Computed values

CdZn$_{5}$S$_{3}$Se$_{3}$ in Cm, #8
functional: LDA
calculated smallest direct gap: 1.041 eV

hexagonal WO$_{3}$ in P6/mmm, #191
functional: r2SCAN
formation energy: -2.3 eV per atom
observed: WO3 (P21/c): formation enthalpy -201.45 kcal/mol (298 K, yellow form)

Ga$_{2}$PBr in R3m, #160
functional: LDA
remark: doubtful: it includes the strain energy of another functional's geometry
formation energy: -0.3 eV per atom

MgZnO2 in R-3m, +0.5% uniaxial strain along [11-20]
functional: HSE06+D3(BJ)
calculated smallest direct gap: 4.025 eV
observed: MgZnO2 (alloy, P63mc): band gap 4.5 eV (film)

InB$_{3}$N$_{4}$ in P$\bar{6}$m2, #187
functional: rev-vdW-DF2
density of states within about 0.2 eV of the Fermi level: 0.082 states/eV per atom

BeLa$_{3}$PS$_{4}$ in P$\bar{4}$3m, #215, (111) biaxial strain, ε = +3.6%
functional: PBEsol
energy relative to the unstrained cell: 22.93 meV/atom
mean in-plane stress, positive in tension: 4.016 GPa

ordered CdS$_{0.5}$Se$_{0.25}$Te$_{0.25}$ in Pm, #6, pressurized to 1.5 GPa
functional: HSE06@PBE
calculated band gap: 1.1 eV

Cs2PdBr6 in Fm-3m, on the lattice of Cs2PdI6
functional: PBEsol
remark: doubtful
hole mass (harmonic mean over directions): 1.834 m_e

YCuOS in Pmm2, #25, (001) biaxial strain, ε = +2.4%
functional: r2SCAN
energy relative to the unstrained cell: 11.74 meV/atom
mean in-plane stress, positive in tension: 4.724 GPa

MnCdTe2 in R3m, on the lattice of MnHgTe2
functional: LDA
largest spin moment on one atom: 4.707 μB

TaMo3S5Te3 in Pm, +1.6% uniaxial strain along [100]
functional: r2SCAN+D3(BJ)
longest distance from S to its first shell of neighbours: 2.470 Å

NiMnSb in I$\bar{4}$m2, #119
functional: PBE
remark: not the ground state
calculated band gap: 0.0 eV
observed: NiMnSb (C1_b half-Heusler, F-43m): band gap 0 eV (metallic, no gap)

SrCrMnO$_{4}$ in Pmmn, #59
functional: PBE+U
lattice constant a: 6.169 Å
lattice constant b: 11.79 Å
lattice constant c: 5.143 Å

wurtzite ZnTe
functional: PBE+D3(BJ)
remark: doubtful: it includes the strain energy of another functional's geometry
formation energy: -0.4 eV per atom
observed: ZnTe (F-43m): formation enthalpy -28.1 kcal/mol (298 K)

A15 V$_{3}$Pb, -0.8% uniaxial strain parallel to [111]
functional: LDA
volume: 15 Å³ per atom
observed: unstrained V3Pb (Pm-3n): volume 15.04 Å³/atom (diffraction)

Ba$_{3}$Mn$_{2}$Se$_{8}$ in R$\bar{3}$m, #166
functional: PBE
magnetic moment: 0.3 μB per atom

ordered Sn$_{0.5}$Ge$_{0.5}$S in P2$_{1}$/m, #11, in the SnGeSe$_{2}$ lattice
functional: LDA
remark: doubtful
electron effective mass: 0.32 electron masses

zinc-blende CdSe
functional: PBEsol
calculated smallest direct gap: 0.445 eV
observed: band gap 1.7 eV (sphalerite, 300 K, direct)

ordered In$_{0.5}$Ga$_{0.5}$Bi in P3m1, #156
functional: PBE
volume: 37 Å³ per atom

ordered Hf$_{0.25}$Zr$_{0.75}$O$_{2}$ in Pmm2, #25, (100) biaxial strain, ε = -0.8%
functional: PBE
longest distance from Hf to its first shell of neighbours: 2.078 Å
strain normal to the (100) plane: 0.639 %

ordered Sn$_{0.2}$Si$_{0.8}$C in P3m1, #156
functional: GFN1-xTB (tight binding)
volume: 12 Å³ per atom

CsGaO2 in Fd-3m
functional: r2SCAN
calculated smallest direct gap: 3.749 eV

TiNbO4 in R-3m, on the lattice of HfNbO4
functional: PBE
mean distance to the nearest neighbour: 2.162 Å
mean distance from the Ti site to its 8 nearest neighbours: 2.206 Å

Ag
functional: LDA
density of states within about 0.2 eV of the Fermi level: 0.263 states/eV per atom
mean Fermi velocity: 14.19 10⁵ m/s

Zr$_{2}$Ni in I4/mcm, #140
functional: SevenNet-l3i5 (machine-learned potential)
formation energy: -0.3 eV per atom
observed: formation enthalpy -93.5 kJ/mol (by direct synthesis calorimetry)

Fe2CoNi in P3m1
functional: revTPSS
remark: doubtful: it includes the strain energy of another functional's geometry
formation energy: 0.2 eV per atom

LaAlPAs in Pmm2, #25
functional: HSE06@PBE
calculated smallest direct gap: 0.861 eV

ordered Hf$_{0.5}$Zr$_{0.25}$Ti$_{0.25}$O$_{2}$ in C222, #21
functional: r2SCAN
remark: doubtful: it includes the strain energy of another functional's geometry
formation energy: -3.7 eV per atom

Ta$_{2}$O$_{5}$ in Cmmm, #65, -1% uniaxial strain parallel to [010]
functional: PBE
energy relative to the unstrained cell: 1.123 meV/atom
uniaxial stress, positive in tension: -2.618 GPa

ordered W$_{0.75}$Mo$_{0.25}$O$_{3}$ in P4, #75, (100) biaxial strain, ε$_{∥}$ = -3.6%, ε$_{⊥}$ = 0
functional: PBEsol
mean in-plane stress, positive in tension: -10.23 GPa

AgAl in P$\bar{6}$m2, #187, (0001) biaxial strain, ε = +0.8%
functional: PET-MAD-S 1.6 (machine-learned potential)
remark: without LO-TO splitting
highest zone-center phonon: 238 cm⁻¹

WReO$_{6}$ in P4/mmm, #123
functional: PBEsol
density of states within about 0.4 eV of the Fermi level: 0.164 states/eV per atom